Simulation summary

orthorhombic Ti2Al3 (Fdd2) was studied in r2SCAN meta-GGA, where its cell volume per atom equals 16.0 Å^3/atom.
Within PET-OMAD-S (machine-learned potential), Pt3Pd (I4/mmm) (+3% biaxial strain in the (001) plane) is found to have a cell volume per atom of 15.0 Å^3/atom.
hexagonal BiSeBr (P6_3mc) (under biaxial strain of +0.75% in the (0001) plane) was studied in HSE06+D3, where its cell volume per atom equals 32.6 Å^3/atom.
Within r2SCAN meta-GGA, rhombohedral Cd3Hg2S5 (R3m) (uniaxially strained by -3% along [0001]) is found to have a cell volume per atom of 25.4 Å^3/atom.
Within r2SCAN+D3(BJ)-ATM, monoclinic Ag2AlGaSe2Te2 (C2) is found to have a cell volume per atom of 27.3 Å^3/atom.
tetragonal BeInAlSe4 (I-4) was studied in r2SCAN meta-GGA, where its cell volume per atom equals 24.3 Å^3/atom.
Within Tersoff (force field), rhombohedral SiGe (R-3m) (under biaxial strain of +0.75% in the (0001) plane) is found to have a cell volume per atom of 21.5 Å^3/atom.
Within HISS, KGaSe2 (I4/mcm) is found to have a cell volume per atom of 26.3 Å^3/atom.
rhombohedral NaHS (R3m) was studied in HSE06 hybrid DFT, where its cell volume per atom equals 17.3 Å^3/atom.
Within r2SCAN+D3(BJ), tetragonal BeCd4S5 (I-4) (at p = 2 GPa) is found to have a cell volume per atom of 21.7 Å^3/atom.
Within HSE06 hybrid DFT, cubic MgRhZnGa (F-43m) is found to have a cell volume per atom of 14.7 Å^3/atom.
Within DFT-LDA, orthorhombic SnO2 (Ibam) is found to have a cell volume per atom of 16.7 Å^3/atom. As measured, SnO2 (P42/mnm) has a volume of 11.91 Å³/atom (diffraction).